crystal & symmetry & case & functional & atomic volume [Å3/atom] & measured \\
\hline
PdGaF₇ & C2 & - & r2SCAN+rVV10 & 11.5 & - \\
Rb₂Ni(SO₄)₂·6H₂O Tutton salt & - & - & DFT-r2SCAN & 10.8 & volume = 10.93 Å³/atom (293 K, diffraction) \\
CsLaSn₄S₁₀ & P1̄ & - & r2SCAN+rVV10 & 27.1 & - \\
Tl₂Ba₂GeSe₅ & I4/mcm & - & DFT-r2SCAN & 30.8 & - \\
CaZnUO₅ & Pca2₁ & - & DFT-r2SCAN & 13.5 & - \\
ScWCu₂C & R3̄m & - & DFT-r2SCAN & 12.9 & - \\
CaAgCuCl₄ & Cm & - & DFT-r2SCAN & 23.8 & - \\
Ti₄ON₄ & Cm & - & DFT-r2SCAN & 10.3 & - \\
ScZn₂Ge₃ & P3m1 & - & DFT-r2SCAN & 19.0 & - \\
Cu₂ZnNiO₅ & Pna2₁ & - & r2SCAN+U & 10.0 & - \\
FeMoO₃ & P3̄1c & - & r2SCAN+U & 11.1 & - \\
Cr₂Ru₃Al & P3̄m1 & - & DFT-PBEsol & 12.8 & - \\
SeO & P1 & - & r2SCAN+rVV10 & 17.5 & - \\
Ni₂FeGe & Fm3̄m & - & DFT-r2SCAN & 11.6 & - \\
NiSi₉ & R3̄m & - & DFT-r2SCAN & 18.4 & - \\
La2MgO4 & Pbam & no spin & r2SCAN+U & 14.6 & - \\
Hg₃Cd₄Te₆I₂ & Cm & - & r2SCAN+rVV10 & 35.8 & - \\
Zn₂InCrS₅ & Pc & - & r2SCAN+rVV10 & 20.7 & - \\
Ni₃IrO₆ & R3 & - & r2SCAN+U & 10.0 & - \\
SrC₃ & Immm & - & r2SCAN+rVV10 & 13.8 & - \\
Sr₃Y₂P₄ & C2/m & - & DFT-r2SCAN & 27.9 & - \\
Zn₂HfGeO₆ & Pna2₁ & - & DFT-r2SCAN & 11.1 & - \\
CaSiO₂ & P1̄ & - & DFT-r2SCAN & 14.7 & - \\
TiTcO₄ & P2₁/c & - & DFT-r2SCAN & 10.7 & - \\